Simulation summary

trigonal B1 In1 N3 Sc1 in P-3m1 was studied in HSE06, where its theoretical lowest direct band-gap energy E_dir equals 2.012 eV.

Within PBE, cubic Cl6 Cs1 K1 Te1 in F-43m (under biaxial strain of +4.5% in the (111) plane) is found to have a hole conductivity effective mass (directional harmonic mean) of 2.621 m_0, a ΔE vs. the undeformed cell of 3.211 meV per atom and an average in-plane normal stress (+ tensile, − compressive) of 0.547 GPa.

tetragonal Ge1 Hg2 Se4 in I-4 (+1.5% (100) biaxial strain, out-of-plane dimension fixed) was studied in PBEsol, where its theoretical band gap equals 0.32 eV. In experiments on unstrained Ge1 Hg2 Se4 (I-4), the band gap is 1.17 eV (powder, UV-vis diffuse reflectance).

Within LDA, trigonal ordered In₀.₅Ga₀.₅Se in P-3m1 (+2.4% (0001) biaxial strain, out-of-plane dimension fixed) is found to have a ΔE vs. the undeformed cell of 8.822 meV per atom and an average in-plane normal stress (+ tensile, − compressive) of 2.312 GPa.

tetragonal Co2 Mo2 Ni1 in I4/mmm (under biaxial strain of +1.5% in the (110) plane) was studied in PBEsol, where its volume equals 12.4 A^3/atom.

Within r²SCAN, trigonal Al1 Cu3 in P-3m1 (under 2 GPa pressure) is found to have an average DOS within approximately ±0.2 eV of the Fermi level of 0.244 states/eV per atom and a mean Fermi speed of 8.482 10⁵ m/s.

Within PBEsol, monoclinic N7 Nb2 Ti5 in C2/m (C2/m configuration, 48% heteroatomic pairs) is found to have an average DOS within approximately ±0.4 eV of the Fermi level of 0.437 states/eV per atom.

monoclinic Ge3 N8 Pb1 Si1 Sn1 in Pm was studied in PBE, where its theoretical density equals 5.922 g/cm³, its average nearest-neighbour interatomic distance equals 1.865 Å, its unit cell dimension a equals 8.151 Å, its b-axis length equals 3.201 Å, its c lattice constant equals 8.285 Å and its cell angle beta (conventional cell) equals 117.5 degrees.

orthorhombic Cd2 Mg1 O6 Zn3 in C222 (under biaxial strain of -1% in the (010) plane) was studied in PBE, where its unit cell dimension a equals 4.752 Å, its b-axis length equals 14.56 Å, its c lattice constant equals 4.747 Å, its theoretical density equals 5.472 g/cm³, its average nearest-neighbour interatomic distance equals 2.037 Å and its d_min(Zn–first shell) equals 2.012 Å.

orthorhombic ordered Hf₀.₂₅Zr₀.₇₅Si in Pmm2 was studied in PET-MAD-S 1.6 (machine-learned potential), where its volume equals 18.3 A^3/atom.

alpha-quartz SiO₂ (+1% (0001) biaxial strain, out-of-plane dimension fixed) was studied in WC, where its theoretical lowest direct band-gap energy E_dir equals 6.185 eV. When unstrained SiO2 (P42/mnm) is measured, the optical gap is 8.75 eV (single crystal, 290 K, optical absorption threshold).

Within LDA, orthorhombic ordered ZrNiGe₀.₅Si₀.₅ in Pmn2₁ (remark: doubtful: the average over energy may be far from the value at the Fermi level itself, and can even change the other way) is found to have an average DOS within approximately ±0.4 eV of the Fermi level of 0.477 states/eV per atom.